Computed values

formula & symmetry & case & measured & method & V/N [Å^3/atom] \\
\hline
MgZn3O4 & P3m1 & - & - & MACE-MPA-0+D3(BJ) (machine-learned potential) & 12.1 \\
Hf3ZrO8 & P-42m, No. 111 & +1% uniaxial strain along [001] & - & DFT-PBE & 11.4 \\
Al3NP2 & C222, No. 21 & +1% uniaxial strain along [100] & - & DFT-PBEsol & 16.5 \\
orthorhombic SiSe2 & Ibam, No. 72 & -1.5% biaxial strain in the (100) plane & unstrained SiSe2 (Ibam): volume = 28.28 Å³/atom (diffraction) & rev-vdW-DF2 & 27.1 \\
ScGaN2 & R-3m & +1% biaxial strain in the (10-10) plane & - & DFT-PBEsol & 10.5 \\
Hf2GeTiO8 & P-42m, No. 111 & - & - & MACE-MPA-0 (machine-learned potential) & 10.5 \\
GaAlPSb & R3m, No. 160 & - & - & DFT-PBEsol & 24.5 \\
NiO & P42/mmc & +2% uniaxial strain along [100] & unstrained NiO (Fm-3m): volume = 9.12 Å³/atom (diffraction) & DFT (LDA) & 9.3 \\
H2SeO3 & P1, No. 1 & at 2 GPa & - & PET-MAD-S 1.6+D3(BJ) (machine-learned potential) & 9.8 \\
Li2KInF6 & Fm-3m, No. 225 & - & - & DFT-PBEsol & 18.0 \\
wurtzite AlAs & P6_3mc, No. 186 & +1.5% biaxial strain in the (0001) plane & unstrained AlAs (F-43m): volume = 22.67 Å³/atom (diffraction) & MACE-MPA-0+D3(BJ) (machine-learned potential) & 23.4 \\
ZrNbO4 & P21 & - & - & SevenNet-0 (machine-learned potential) & 11.7 \\
Mg3CdO4 & Pm-3m, No. 221 & - & - & AM05 & 10.7 \\
Hf5CuSn3 & P6_3/mcm, No. 193 & -1.2% uniaxial strain along [0001] & - & PET-MAD-S 1.6 (machine-learned potential) & 20.1 \\
Zr4Al2CN & P312 & - & - & PET-OMat-S (machine-learned potential) & 17.0 \\
In3Ga2N5 & C2/m, No. 12 & - & - & DFT-PBEsol & 11.4 \\
NiAg & R-3m, No. 166 & - & - & DFT-PBE & 14.3 \\
Pb4SSeTe2 & Pmm2 & - & - & DFT-PBE & 32.0 \\
Ta3NiSi4 & Pm, No. 6 & - & - & RPBE & 15.0 \\
TiSi7C8 & P3m1, No. 156 & -4.5% biaxial strain in the (0001) plane & - & DFT (LDA) & 9.7 \\
Zn2InAl3O8 & R-3m & - & - & WC & 10.4 \\
NaCl-type SnSe & - & - & volume = 27.27 Å³/atom (diffraction) & DFT-r2SCAN & 27.3 \\
cubic BaSnO3 & Pm-3m & - & volume = 13.87 Å³/atom (diffraction) & DFT-PBEsol & 14.0 \\
SnGe7Si4 & Cm, No. 8 & -0.75% biaxial strain in the (010) plane & - & DFT-PBE & 23.3 \\